* MgHg<sub>2</sub>Zn<sub>3</sub>Se<sub>6</sub> [Pmm2], P = 2 GPa: evGW0@r²SCAN computed minimum direct band gap 1.543 eV
* Mg<sub>2</sub>CdZnO<sub>4</sub> [Pm]: GW (G0W0@PBE) computed minimum direct band gap 2.848 eV
* W4Se5S3 [Cm]: DFT-PBEsol computed minimum direct band gap 1.337 eV
* SnS<sub>2</sub> [R-3m], same cell size and shape as SnSe<sub>2</sub>: TM computed minimum direct band gap 1.524 eV [experiment: unstrained SnS2 (P-3m1): smallest direct gap = 2.88 eV (optical measurement)]
* Si<sub>3</sub>Ge<sub>4</sub> [C2/m], P = 4 GPa: DFT-HSE06 computed minimum direct band gap 1.527 eV
* orthorhombic BaSi<sub>2</sub>, (010) biaxial strain, ε = +0.75%: DFT-PBEsol computed minimum direct band gap 0.751 eV [experiment: BaSi2 (Pnma): smallest direct gap = 1.39 eV (film, 500 nm, 295 K, direct absorption edge from photocurrent spectrum)]
* In<sub>4</sub>Al<sub>3</sub>Sb<sub>4</sub>As<sub>3</sub> [Imm2]: HSE12 computed minimum direct band gap 1.079 eV
* C<sub>2</sub>H<sub>6</sub>I<sub>5</sub>SeTa [Cmc2<sub>1</sub>]: HSE06+D3(BJ) computed minimum direct band gap 1.980 eV, m<sub>h</sub>* (harmonic average over directions) 1.466 m_0
* K<sub>2</sub>CdCl<sub>2</sub>Br<sub>2</sub> [I4/mmm]: TASK computed minimum direct band gap 4.540 eV
* LiH3NCl [P21]: HSE06+D3 computed minimum direct band gap 6.581 eV, m<sub>h</sub>* (harmonic average over directions) 1.755 m_0
* BiSe2 [C2/m]: TASK computed minimum direct band gap 1.418 eV
* ScAgSe<sub>2</sub> [C2/m]: GW (G0W0@r²SCAN) computed minimum direct band gap 2.369 eV
* Ag<sub>2</sub>MoTe<sub>4</sub> [I-42m]: GW (G0W0@HSE06) computed minimum direct band gap 1.065 eV
* LiAs3O8 [C2/m], -3% biaxial strain in the (001) plane: evGW@r²SCAN computed minimum direct band gap 5.425 eV
* Cs<sub>2</sub>PbBr<sub>4</sub> [C2/m]: DFT-r2SCAN computed minimum direct band gap 3.419 eV
* Y<sub>2</sub>ScAlO<sub>6</sub> [R-3], uniaxial ε_[0001] = +1.6%, ε<sub>⊥</sub> = 0: PBE0 computed minimum direct band gap 7.056 eV
* V<sub>2</sub>O<sub>5</sub> [C2/c], same cell size and shape as Ta<sub>2</sub>O<sub>5</sub>: GW (G0W0@r²SCAN) computed minimum direct band gap 2.841 eV [experiment: unstrained V2O5 (Pmmn): smallest direct gap = 2.3 eV (powder, diffuse reflectance)]
* Cd<sub>5</sub>Hg<sub>2</sub>S<sub>7</sub> [R3m]: DFT-HSE06 computed minimum direct band gap 1.382 eV
* Ga<sub>3</sub>B<sub>2</sub>As<sub>4</sub>Sb [Cm], same cell size and shape as In<sub>3</sub>B<sub>2</sub>As<sub>4</sub>Sb: evGW@r²SCAN computed minimum direct band gap 0.843 eV
* PNO<sub>2</sub>F<sub>6</sub> [C2/m], P = 2 GPa: DD-PBE0 computed minimum direct band gap 9.791 eV
* MgZnMo<sub>2</sub>O<sub>8</sub> [P2], shear strain of +2.25% between the [010] and [001] directions: HSE06@PBE computed minimum direct band gap 4.241 eV
* La<sub>2</sub>CCl<sub>2</sub> [P-3m1]: HISS computed minimum direct band gap 1.395 eV, m<sub>h</sub>* (harmonic average over directions) 2.159 m_0
* Cs2InBiBr6 [Fm-3m], +2% biaxial strain in the (001) plane, other dimensions held: DFT-HSE06 computed minimum direct band gap 1.625 eV, m<sub>h</sub>* (harmonic average over directions) 0.138 m_0, strain energy 3.654 meV per atom, average in-plane stress (tensile positive) 0.643 GPa
* NaGeBiTe3 [P3m1], +2% uniaxial strain along [0001]: DFT-r2SCAN computed minimum direct band gap 1.369 eV